Simulation summary

Ac₄Be₃O₉ in No. 38
functional: r2SCAN meta-GGA
enthalpy of formation: -3.28 eV per atom

PtRh₂S₄ in No. 12
functional: r2SCAN+rVV10
enthalpy of formation: -0.50 eV per atom

LiCa2ICl4 in P-1
functional: r2SCAN+rVV10
enthalpy of formation: -2.41 eV per atom

VWO5 in P4/n
functional: r2SCAN+U+rVV10
enthalpy of formation: -2.26 eV per atom

KLi₉Ba₁₇Sc₉Ge₁₂Si₆ in No. 25
functional: r2SCAN+rVV10
enthalpy of formation: -0.64 eV per atom

Li₄Ba₆Mg₂NF₁₇ in No. 123
functional: r2SCAN meta-GGA
enthalpy of formation: -3.60 eV per atom

MnPdTe in F-43m
functional: r2SCAN meta-GGA
enthalpy of formation: -0.47 eV per atom

Cu₁₅Sb₄BS₂₀ in No. 82
functional: r2SCAN meta-GGA
enthalpy of formation: -0.33 eV per atom

Bi₂TiO₅ in No. 1
functional: r2SCAN meta-GGA
enthalpy of formation: -2.06 eV per atom

KCa₁₃Sb₇ in No. 129
functional: r2SCAN+rVV10
enthalpy of formation: -1.02 eV per atom

Nb₂₉Se₆S₄ in No. 12
functional: r2SCAN meta-GGA
enthalpy of formation: -0.52 eV per atom

CaHo₄N₄ in No. 10
functional: r2SCAN meta-GGA
enthalpy of formation: -1.70 eV per atom

SrFeSi4O10 in P4/ncc
functional: r2SCAN+U
enthalpy of formation: -2.99 eV per atom

TlYTeSe in No. 160
functional: r2SCAN meta-GGA
enthalpy of formation: -1.43 eV per atom

anatase-type zirconium dioxide in No. 141
functional: r2SCAN meta-GGA
enthalpy of formation: -3.71 eV per atom
experimental value: ZrO2 (monoclinic, P21/c): formation enthalpy = -261.5 kcal/mol (298 K)

MgGe2W3O12 in R-3c
functional: r2SCAN meta-GGA
enthalpy of formation: -2.09 eV per atom

Ni₇O₈ in No. 225
functional: HSE06 hybrid DFT
enthalpy of formation: -1.37 eV per atom

Li₃NdAs₂ in No. 164
functional: r2SCAN meta-GGA
enthalpy of formation: -1.16 eV per atom

Gd₄Sb₃ in No. 220
functional: r2SCAN+rVV10
enthalpy of formation: -1.25 eV per atom
experimental value: formation enthalpy = -811.8 kJ/mol (powder, 300 K, calorimetry)

Hf₂WB₆ in No. 166
functional: r2SCAN meta-GGA
enthalpy of formation: -0.74 eV per atom

KHf₄Nb₂N₉ in No. 5
functional: r2SCAN meta-GGA
enthalpy of formation: -1.49 eV per atom

Ga₂Mo₆N₉ in No. 189
functional: r2SCAN meta-GGA
enthalpy of formation: -0.45 eV per atom

Ti7B4O3 in Immm
functional: r2SCAN meta-GGA
enthalpy of formation: -1.70 eV per atom

ZrTaSi₂AsSe in No. 129
functional: r2SCAN meta-GGA
enthalpy of formation: -0.86 eV per atom

MnFeSi₂As₂ in No. 12
functional: r2SCAN meta-GGA
enthalpy of formation: -0.07 eV per atom

Hf12TlPbGe4C6 in P3
functional: r2SCAN meta-GGA
enthalpy of formation: -0.79 eV per atom

CsNiGe₄As₆Te₁₈ in No. 164
functional: r2SCAN+rVV10
enthalpy of formation: -0.04 eV per atom

Mg₃ScN₃ in No. 148
functional: r2SCAN meta-GGA
enthalpy of formation: -1.09 eV per atom

BaPtIn in No. 62
functional: r2SCAN+rVV10
enthalpy of formation: -0.80 eV per atom

BaCoGa6 in P4/mmm
functional: r2SCAN meta-GGA
enthalpy of formation: -0.32 eV per atom

RbCuZrS₃ in No. 11
functional: r2SCAN meta-GGA
enthalpy of formation: -1.48 eV per atom

HfZrNi2 in Pmma
functional: r2SCAN meta-GGA
enthalpy of formation: -0.48 eV per atom